First-principles data

DFT-r2SCAN gives Co2 Ir5 Ru2 (space group No. 2) a volume per atom of 13 Å³ per atom.
DFT-r2SCAN predicts that Au2 Pt1 (space group No. 166) has a volume per atom of 17 Å³ per atom.
DFT-r2SCAN gives Hf1 Ni3 Zn9 (space group No. 12) a volume per atom of 13 Å³ per atom.
DFT-r2SCAN gives Mg2 Pd2 Pt1 Sc5 (space group No. 127) a volume per atom of 21 Å³ per atom.
DFT-r2SCAN predicts that Ga1 La2 Sn1 (space group No. 11) has a volume per atom of 30 Å³ per atom.
DFT-r2SCAN predicts that Mg3Ni2In2 (space group R-3m) has a volume per atom of 18 Å³ per atom.
r²SCAN+rVV10 gives C16H28N10NiO10 (space group No. 2) a volume per atom of 9 Å³ per atom.
r²SCAN+rVV10 gives Ag2 Al1 Bi1 Se4 (space group No. 31) a volume per atom of 27 Å³ per atom.
DFT-r2SCAN gives Mn4 Pt15 Zr1 (space group No. 123) a volume per atom of 15 Å³ per atom.
DFT-r2SCAN predicts that Sn3 Ta1 Ti12 (space group No. 47) has a volume per atom of 18 Å³ per atom.
DFT-r2SCAN predicts that Ni1 Rh7 (space group No. 225) has a volume per atom of 13 Å³ per atom.
r²SCAN+U predicts that Co1 Cu1 Li2 O8 P2 (space group No. 11) has a volume per atom of 10 Å³ per atom.
DFT-r2SCAN predicts that CuAg9Au2 (space group P-1) has a volume per atom of 17 Å³ per atom.
DFT-r2SCAN predicts that Gd5 N6 Y1 (space group No. 12) has a volume per atom of 15 Å³ per atom.
DFT-r2SCAN gives PuCl3 (space group P63/m) a volume per atom of 25 Å³ per atom. In the lab, it shows a volume of 24.99 Å³/atom (diffraction).
DFT-r2SCAN predicts that Ir1 La2 Si1 (space group No. 11) has a volume per atom of 25 Å³ per atom.
DFT-r2SCAN predicts that Hf1 Nb1 Si2 (space group No. 26) has a volume per atom of 16 Å³ per atom.
DFT-r2SCAN gives Ca3Pt4As4 (space group Pmmm) a volume per atom of 20 Å³ per atom.
DFT-r2SCAN gives B4 C3 Ni4 Sc3 (space group No. 139) a volume per atom of 10 Å³ per atom.
DFT-r2SCAN predicts that Cs4Tl2O (space group R-3m) has a volume per atom of 42 Å³ per atom.
r²SCAN+rVV10 predicts that Ba2 O8 Te3 (space group No. 15) has a volume per atom of 24 Å³ per atom.
r²SCAN+rVV10 predicts that Ba4 Cl1 P1 Se2 (space group No. 10) has a volume per atom of 35 Å³ per atom.
DFT-r2SCAN predicts that Mn1 Ni1 P2 (space group No. 26) has a volume per atom of 12 Å³ per atom.
DFT-r2SCAN predicts that Co1 Ir5 Ta2 (space group No. 38) has a volume per atom of 14 Å³ per atom.
DFT-r2SCAN gives As1 O25 Ta9 (space group No. 82) a volume per atom of 13 Å³ per atom.
r²SCAN+U predicts that MnVO4 (space group Pc) has a volume per atom of 10 Å³ per atom.
DFT-r2SCAN predicts that Sc6CN2S3 (space group C2/m) has a volume per atom of 15 Å³ per atom.
DFT-r2SCAN gives TaV2C2 (space group R-3m) a volume per atom of 11 Å³ per atom.
DFT-r2SCAN predicts that Zr13Zn2 (space group P-1) has a volume per atom of 22 Å³ per atom.
DFT-r2SCAN predicts that As1 Ti1 V1 (space group No. 62) has a volume per atom of 15 Å³ per atom.
r²SCAN+rVV10 gives Sn1 Sr1 Te3 (space group No. 62) a volume per atom of 32 Å³ per atom.
DFT-r2SCAN gives Ag6 In1 Zn6 (space group No. 71) a volume per atom of 16 Å³ per atom.